C28H20N2O4 (C2/c): calculated and measured properties

### Volume
| source | value | notes |
|---|---|---|
| PET-OMat-S+D3(BJ) (machine-learned potential) | 9.425 Å³/atom | calculated |
| HSE06+D3(BJ) | 9.403 Å³/atom | calculated |
| r2SCAN+D3(BJ) | 9.263 Å³/atom | calculated |
| rVV10 | 9.298 Å³/atom | calculated |
| lab | 9.51 Å³/atom | 123 K, diffraction |